Crystal; Space group; Case; Functional; Remark; Result; observed
2H-GeSi; -; -; HSE06 with spin–orbit coupling; -; "intrinsic Seebeck coefficient along the a axis at 600 K -289 μV/K; intrinsic Seebeck coefficient along the a axis at 900 K -246 μV/K; Seebeck tensor component S_cc at 600 K without doping -163 μV/K; Seebeck tensor component S_cc at 900 K without doping -117 μV/K"; -
O4 W1 Zn1; P2_1/c, no. 14; -; r2SCAN meta-GGA; "has imaginary modes; without LO-TO splitting"; highest optical phonon frequency at Γ 922 cm^-1; O4 W1 Zn1 (P2/c): highest zone-centre phonon = 906 cm⁻¹ (Raman spectroscopy)
H6 Na2 O6 Pt1; P-3, no. 147; at 300 K; r²SCAN+rVV10; -; "phonon frequency below which 50% of the heat is carried 49 cm^-1; phonon frequency below which 90% of the heat is carried 161 cm^-1"; -
Li2SO4·H2O; P2_1, no. 4; -; r2SCAN meta-GGA; -; "one-dimensional r.m.s. amplitude of vibration of lithium atoms at 298 K 0.129 Å; one-dimensional r.m.s. amplitude of vibration of hydrogen atoms at 298 K 0.226 Å; one-dimensional r.m.s. amplitude of vibration of sulfur atoms at 298 K 0.099 Å; one-dimensional r.m.s. amplitude of vibration of oxygen atoms at 298 K 0.136 Å"; -
F2 Ge2 Ho3 Li1 O8; C2/c, no. 15; -; r2SCAN meta-GGA; -; "minimum Ge–O interatomic distance 1.74 Å; minimum Li–O interatomic distance 2.08 Å; minimum Ho–F interatomic distance 2.21 Å"; -
Ag1 Cu1 Ga2 Se2 Te2; C2, no. 5; -; HSE06 with spin–orbit coupling; -; "intrinsic thermopower along the most conductive direction at 600 K -482 μV/K; intrinsic thermopower along the most conductive direction at 900 K -336 μV/K; zero-doping Seebeck coefficient at 600 K in the second most conductive principal direction -630 μV/K; zero-doping Seebeck coefficient at 900 K in the second most conductive principal direction -422 μV/K; S (undoped, third-best conducting axis, 600 K) -679 μV/K; S (undoped, third-best conducting axis, 900 K) -448 μV/K"; -
BaAg2Sn; R-3m; Ba 3d5/2 core level; HSE06 hybrid DFT; -; BE relative to E_F 776.48 eV; -
Ag3 As1 S4; Pmn2_1, no. 31; -; r2SCAN meta-GGA; -; "Fröhlich α (electrons) 0.364; polaron binding energy E_pol (electron) 8.8 meV; effective mass of the electron polaron 0.19 m_e; hole polaron coupling constant (Froehlich alpha) 0.844; hole polaron binding energy 20 meV; m_pol (holes) 0.99 m_e"; -